Computed values

A substitutional silicon impurity at the antimony site (Si<sub>Sb</sub>) in V<sub>5</sub>TiSb<sub>2</sub> [No. 115] (1 in 8) was studied in optB88-vdW, where its density of states N(E) averaged over approximately E<sub>F</sub> ± 0.4 eV equals 1.162 states/eV per atom.
a Cd<sub>3</sub>LiRbO<sub>4</sub>(010) slab [No. 8] (3.7 Å film) was studied in HSE, where its electron affinity χ equals 1.6 eV.
Ca2SF2 [I4/mmm] was studied in GGA-PBEsol (remark: doubtful: it relaxed to a cell whose proportions differ from the given one's by over 8%), where its second-order elastic constant C<sub>44</sub> equals 6.49 GPa and its Hill-averaged Poisson ratio equals 0.352.
TiCrCN [No. 99] was studied in HSEsol, where its net magnetic moment μ equals 0.6 μ_B/atom.
ordered NaBr<sub>0.75</sub>Cl<sub>0.25</sub> [No. 221] was studied in rev-vdW-DF2, where its enthalpy of mixing ΔH<sub>mix</sub> from the Fm-3m end members NaCl and NaBr equals 8.902 meV/atom.
Within PBEsol+D3, MgBaSi [No. 62] is found to have a volume of 26 Å³ per atom. Measurements on MgBaSi (P4/nmm) find a volume of 27.88 Å³/atom (diffraction).
Within r²SCAN, NiCo<sub>3</sub>Rh<sub>8</sub>Mo<sub>4</sub> [No. 8] is found to have a density of states N(E) averaged over approximately E<sub>F</sub> ± 0.4 eV of 0.705 states/eV per atom, a spin polarization ratio near the Fermi energy of -1.44 %, a max. atomic spin moment m<sub>s</sub> of 1.670 μB and an enthalpy of mixing ΔH<sub>mix</sub> from the Amm2 end members MoRh<sub>2</sub>Co and MoRh<sub>2</sub>Ni of 2.011 meV/atom.
Within r²SCAN, a neutral platinum vacancy (V<sub>Pt</sub>) (site 2 of 5) in Pt<sub>14</sub>CrMo [No. 123] (32-atom cell) is found to have a density of states N(E) averaged over approximately E<sub>F</sub> ± 0.4 eV of 1.064 states/eV per atom, a spin polarization ratio near the Fermi energy of 14.54 %, a total spin magnetic moment of the cell of 5.459 μB and a max. atomic spin moment m<sub>s</sub> of 3.128 μB.
Within GGA-PBEsol, the (101) surface of Ta5W4Pd [P4/mmm] (12.7 Å film) is found to have a calculated band gap E<sub>g</sub> of 0.0 eV.
Pb<sub>4</sub>SeTe<sub>2</sub>S [No. 65] was studied in GFN1-xTB (tight binding), where its Debye characteristic temperature from elastic data equals 251.2 K.
Within GGA-PBEsol, Ta substituting for Ba in cubic BaFeO3 [Pm-3m] (1 in 8) is found to have a density of states N(E) averaged over approximately E<sub>F</sub> ± 0.4 eV of 0.321 states/eV per atom, a spin polarization ratio near the Fermi energy of -36.57 % and a max. atomic spin moment m<sub>s</sub> of 2.856 μB.
Within PET-MAD-S 1.6 (machine-learned potential), an ordered Ga<sub>0.4</sub>Al<sub>0.6</sub>Sb(100) slab [No. 119] (4.3 Å film) is found to have a surface energy σ of 0.5 J m-2.